Within HSE06, MnO2 (R-3m) is found to have a calculated least direct gap of 3.93 eV. When MnO2 (pyrolusite, P42/mnm) is measured, the band gap is 0.25 eV.
Within HSE06, arsenopyrite-type RuSbS is found to have a calculated least direct gap of 1.72 eV.
AlInK2S4 (I-4) was studied in HSE06, where its calculated least direct gap equals 3.73 eV.
Within HSE06, TbBa2SbO6 (Fm-3m) (remark: 4f levels left out) is found to have a calculated least direct gap of 5.90 eV.
Within r²SCAN, Bi4O7 (P2_1) is found to have a calculated least direct gap of 1.27 eV. Experiment gives Bi4O7 (P-1) a band gap of 1.89 eV (optical gap quoted from earlier work).
Within r2SCAN+rVV10, Cd2Si7P7Te2 (P-3) is found to have a calculated least direct gap of 0.94 eV.
TiLa2N2S2 (Fmm2) was studied in HSE06, where its calculated least direct gap equals 1.82 eV.
rhombohedral TiF3 (R-3c) was studied in r²SCAN, where its calculated least direct gap equals 0.53 eV.
Li5ScS4 (R3m) was studied in r²SCAN, where its calculated least direct gap equals 1.67 eV.
CaB2S4 (I-4) was studied in r²SCAN, where its calculated least direct gap equals 4.02 eV.
Within r2SCAN+D4, C2N2SF2 (P21/m) is found to have a calculated least direct gap of 3.75 eV.
MnLiPO4 (Cmcm) was studied in r2SCAN+U, where its calculated least direct gap equals 4.49 eV.